Calculations on SrZrN<sub>2</sub> (R-3m) with DFT (r2SCAN) yield an atomic volume of 15 Å3/atom.

Calculations on PdCd<sub>4</sub>Au<sub>2</sub> (P-4m2) with DFT-PBEsol yield an atomic volume of 19 Å3/atom.

With DFT (r2SCAN), we obtain for Ta4VW (Pmmm) (1 + 1 superlattice) an atomic volume of 17 Å3/atom.

With DFT (r2SCAN), we obtain for BaSrAu<sub>2</sub>P<sub>2</sub> (Pmm2) ((2+2) SL) an atomic volume of 25 Å3/atom.

In the lab, CuScO2 (R-3m) shows a volume of 12.75 Å³/atom (diffraction). Calculations on delafossite CuScO<sub>2</sub> (R-3m) with MS2 yield an atomic volume of 13 Å3/atom.

With DFT-PBEsol, we obtain for Sr<sub>2</sub>AlInSn<sub>3</sub> (Cm) ((1+1) SL) an atomic volume of 28 Å3/atom.

With PET-MAD-S 1.6+D3(BJ) (machine-learned potential), we obtain for Cs<sub>2</sub>PtH<sub>2</sub> (I4/mmm) an atomic volume of 25 Å3/atom.

Calculations on Pt<sub>6</sub>SnPb (R-3m) ((2+2) SL) with DFT-PBEsol yield an atomic volume of 16 Å3/atom.